S2Zr [P2_1/m, monoclinic] / DFT (r2SCAN) (remark: without LO-TO splitting) / highest zone-center phonon frequency: 352 cm-1; vs experiment: S2Zr (P-3m1): highest zone-centre phonon 335 cm⁻¹ (Raman at room temperature)